{"formula": "Ag3Au3H4F2", "sg": "Cm, monoclinic", "xc": "LDA", "remark": "doubtful: the gap is so narrow that the bands may be crossed or inverted", "computed energy gap [eV]": 0.03}
{"formula": "GaAl2N3", "sg": "P-3m1", "xc": "HLE16", "computed energy gap [eV]": 3.39, "experiment": "GaAl2N3 (alloy, P63mc): band gap 4.87 eV (film, optical transmittance and reflectance)"}
{"formula": "Ag2PbSiTe4", "sg": "I-42m, tetragonal", "xc": "PBEsol", "computed energy gap [eV]": 0.27}
{"formula": "Cu3Ni", "sg": "Fm-3m, cubic", "case": "lattice fixed to that of Cu3Al", "xc": "HSE06", "computed energy gap [eV]": 0.00, "experiment": "unstrained Cu0.75Ni0.25 (alloy, Fm-3m): band gap 0 eV (metallic, no gap)"}
{"formula": "Sr6S5Te", "sg": "C2/m, monoclinic", "case": "lattice fixed to that of Ba6S5Te", "xc": "evGW@r²SCAN", "computed energy gap [eV]": 4.33}
{"formula": "NaLiSO4", "sg": "I-4", "case": "on the lattice of NaLiSeO4", "xc": "TASK", "computed energy gap [eV]": 8.69}
{"formula": "InTe", "sg": "R3m, rhombohedral", "case": "under biaxial strain of -4.5% in the (0001) plane", "xc": "optB86b-vdW", "computed energy gap [eV]": 0.76, "experiment": "unstrained InTe (I4/mcm): band gap 0.22 eV (polycrystal, optical absorption)"}
{"formula": "YZn3As3", "sg": "P63/mmc", "case": "on the lattice of YZn3P3", "xc": "HSE06", "computed energy gap [eV]": 0.51}
{"formula": "RbAsH2", "sg": "Cm, monoclinic", "case": "lattice fixed to that of CsAsH2", "xc": "PBE0", "computed energy gap [eV]": 2.83}
{"formula": "NbCoGa2", "sg": "P4/mmm, tetragonal", "case": "lattice fixed to that of VCoGa2", "xc": "PBEsol+DMFT", "computed energy gap [eV]": 0.00}
{"formula": "V2O", "sg": "P-3m1, trigonal", "xc": "MS2", "computed energy gap [eV]": 0.00}
{"formula": "Hf2V3Pt", "sg": "R-3m, rhombohedral", "case": "ε_[0001] = +0.75%, uniaxial", "xc": "HSE06", "computed energy gap [eV]": 0.00}
{"formula": "CsNa2CuS2", "sg": "I4/mmm, tetragonal", "xc": "r²SCAN", "computed energy gap [eV]": 2.50}
{"formula": "AgLiZnTe2", "sg": "P3m1, trigonal", "xc": "CAM-B3LYP", "computed energy gap [eV]": 3.72}
{"formula": "PdAuAgSn2", "sg": "P3m1, trigonal", "case": "lattice fixed to that of PdAuCuSn2", "xc": "PBEsol+DMFT", "computed energy gap [eV]": 0.00}
{"formula": "HfPt2Si2", "sg": "I4/mmm, tetragonal", "xc": "HSE06", "computed energy gap [eV]": 0.00}
{"formula": "Zr4C2SbP", "sg": "P-6m2, hexagonal", "xc": "r²SCAN+rVV10", "computed energy gap [eV]": 0.00}
{"formula": "MgHfPtZn", "sg": "F-43m, cubic", "case": "under biaxial strain of +0.75% in the (001) plane", "xc": "PBEsol", "computed energy gap [eV]": 0.00}
{"formula": "In3GaAlP5", "sg": "R3m", "xc": "OFR2", "computed energy gap [eV]": 0.83}
{"formula": "SrCuH3", "sg": "Cmc2_1, orthorhombic", "xc": "WC", "computed energy gap [eV]": 0.97}
{"formula": "CaLaAgSe3", "sg": "P2_1/m, monoclinic", "xc": "HSE06", "computed energy gap [eV]": 1.89}
{"formula": "In2AlBN4", "sg": "I-4, tetragonal", "xc": "DD-RSH-CAM", "computed energy gap [eV]": 2.69}
{"formula": "ordered Mg0.5Zn0.5O", "sg": "P-6m2, hexagonal", "case": "pressurized to 4.5 GPa", "xc": "GW (G₀W₀@PBE)", "computed energy gap [eV]": 3.13, "experiment": "Mg0.5Zn0.5O (alloy, P63mc): band gap 4.5 eV (film)"}
{"formula": "SrAl4O7", "sg": "C2/c, monoclinic", "case": "under biaxial strain of -1% in the (001) plane", "xc": "CAM-B3LYP", "computed energy gap [eV]": 8.96, "experiment": "SrAl4O7 (C2/c): optical gap 5.11 eV (powder, doped with 15% Dy3+, combustion synthesis, UV absorption)"}
{"formula": "NiPt2Te6", "sg": "R-3, rhombohedral", "xc": "HSE06", "computed energy gap [eV]": 0.00}
{"formula": "Al6P2AsSb3", "sg": "P3m1, trigonal", "xc": "HSE06", "computed energy gap [eV]": 0.99}
{"formula": "TiTaSi", "sg": "I4/mmm, tetragonal", "xc": "HSE06", "computed energy gap [eV]": 0.00}
{"formula": "K2TlTaSe4", "sg": "I-42m, tetragonal", "case": "under biaxial strain of -1.2% in the (001) plane", "xc": "HSE06", "computed energy gap [eV]": 2.92}
{"formula": "zinc-blende MgSe", "case": "under biaxial strain of +2.4% in the (111) plane", "xc": "PBEsol", "computed energy gap [eV]": 2.22, "experiment": "unstrained MgSe (zincblende, F-43m): band gap 4.0 eV"}
{"formula": "RhInBr6", "sg": "C2, monoclinic", "xc": "HSE06+D3", "computed energy gap [eV]": 3.05}
{"formula": "ordered Zr0.5Ti1.5OS", "sg": "P3m1, trigonal", "xc": "HSE12s", "computed energy gap [eV]": 0.00}
{"formula": "PbCdBr2I2", "sg": "C2/m, monoclinic", "xc": "DD-PBE0", "computed energy gap [eV]": 3.67}